Formula  Symmetry  System  Functional  Remark  Result  experiment
CO2  P42/mnm  at p = 0.5 GPa  LDA  -  volume 11.5 Å³/atom  CO2 (Pa-3) at ambient pressure: volume = 14.82 Å³/atom (150 K, diffraction)
YCrPd6  P4/mmm  -  LDA  not the ground state  lowest optical phonon at the zone centre (negative if imaginary) 103.2 cm⁻¹  -
Mn2SeTe  Pmmn  on the lattice of Cd2SeTe  PBEsol  -  calculated band gap 0.00 eV  Mn2SeTe (alloy, P63mc): band gap = 2.7 eV (film, UV-visible optical transmission)
VMoN2  Pmm2  -  PBEsol+DMFT  -  calculated band gap 0.00 eV  -